Q: What does DFT (PBEsol) give for AlAsIn2P2 in P3m1?
A: The E_f is -0.28 eV/atom.

Q: What does DFT (PBEsol) give for BaSrHf2O6 in Amm2?
A: The E_f is -3.35 eV/atom.

Task: estimate the revPBE result for Si2TiZr in Pmn2_1 (remark: doubtful: it includes the strain energy of another functional's geometry).
Answer: E_f -0.83 eV/atom

Q: What does DFT (PBE) give for LaO6Pb2Ta in C2/m?
A: The E_f is -2.28 eV/atom.

Q: What does DFT (PBEsol) give for Ga2Te5 in I4/m?
A: The E_f is -0.21 eV/atom.

Task: estimate the MACE-MPA-0 (machine-learned potential) result for germanium(IV) oxide in C222_1.
Answer: E_f -1.77 eV/atom
In the lab, GeO2 (P3121) shows a formation enthalpy of -550 kJ/mol, or -1.9 eV/atom (298 K, thermochemical tables).

Task: estimate the PBE+U result for Ba3CaCr4O12 in P1.
Answer: E_f -2.53 eV/atom

Task: estimate the rev-vdW-DF2 result for CaH2InN in P-6m2.
Answer: E_f 0.14 eV/atom

Q: What does WC give for lithium metatantalate in Cmcm?
A: The E_f is -2.57 eV/atom.
Measurements on LiTaO3 (hexagonal, R3c) find a formation enthalpy of -1419.2 kJ/mol, or -2.9418 eV/atom (298 K).

Task: estimate the DFT (PBEsol) result for C5Si4Sn in R3m.
Answer: E_f 0.04 eV/atom

Task: estimate the SevenNet-l3i5+D3(BJ) (machine-learned potential) result for dichlorotrisulfane in P2_1/c.
Answer: E_f -0.21 eV/atom

Q: What does DFT (LDA) give for AsGa3NP in P3m1?
A: The E_f is -0.25 eV/atom.

Q: What does PW91 give for Sr4HgCdGe2 in R-3m (remark: doubtful: it includes the strain energy of another functional's geometry)?
A: The E_f is -0.51 eV/atom.

Task: estimate the rVV10 result for CoHgO4Pb2 in P4/mmm.
Answer: E_f -0.91 eV/atom

Q: What does DFT (PBEsol) give for BiNbSe4 in Cmmm?
A: The E_f is -0.32 eV/atom.

Task: estimate the rev-vdW-DF2 result for MoS4Sn in P-6m2.
Answer: E_f -0.53 eV/atom